{"formula": "calcite-type InBO₃", "sg": "R3̄c", "measured": "volume 10.36 Å³/atom (296 K, diffraction)", "xc": "LAK", "volume [Å³/atom]": 10.7}
{"formula": "Pt₃HfS₃Se₅", "sg": "Pm", "xc": "PBE+D3(BJ)", "formation energy [eV/atom]": -0.64}
{"formula": "brookite TiO2", "sg": "Pbca", "case": "(010) surface, 9.2 Å film", "xc": "GGA-PBEsol", "mean distance to the nearest neighbour [Å]": 1.844, "distance between the film's outermost nuclei [Å]": 8.800, "shortest distance between two atoms [Å]": 1.781}
{"formula": "alpha-Si₃N₄", "case": "neutral nitrogen vacancy (VN) (site 3 of 4), 28-atom supercell, N-rich conditions", "xc": "DFT-LDA", "remark": "doubtful", "formation energy [eV]": 5.87}
{"formula": "rock-salt YSe", "sg": "Fm3̄m", "case": "phosphorus-for-selenium substitution (PSe), dopant: P, 25%", "xc": "GGA-PBE", "remark": "doubtful", "density of states within about 0.4 eV of the Fermi level [states/eV per atom]": 0.430}
{"formula": "wurtzite InAs", "sg": "P63mc", "measured": "InAs (F-43m): volume 27.79 Å³/atom (diffraction)", "xc": "GGA-PBEsol", "volume [Å³/atom]": 28.1}
{"formula": "Ge₂Si₃", "sg": "C2/m", "xc": "GGA-PBEsol", "volume [Å³/atom]": 21.2}
{"formula": "Cd3S2Se", "sg": "P3m1", "xc": "GGA-PBE", "volume [Å³/atom]": 27.3}
{"formula": "t-Te", "case": "neutral fluorine interstitial (Fᵢ), supercell size: 27 atoms", "xc": "PBE+D4", "theoretical gap between filled and empty levels [eV]": 0.000}
{"formula": "(001)-oriented GaCsS₂-mC16 surface", "case": "d_slab = 8.3 Å", "xc": "PBE+D3(BJ)", "electron affinity [eV]": 2.65}
{"formula": "(100)-oriented BiNaSSe surface", "sg": "Pmn2₁", "case": "d_slab = 6.3 Å", "xc": "PBE0@PBE", "theoretical band gap [eV]": 2.55}
{"formula": "In2Ga4P3Sb3", "sg": "Pmm2", "xc": "r2SCAN meta-GGA", "lattice constant a [Å]": 4.172, "lattice constant b [Å]": 12.78, "lattice constant c [Å]": 5.871}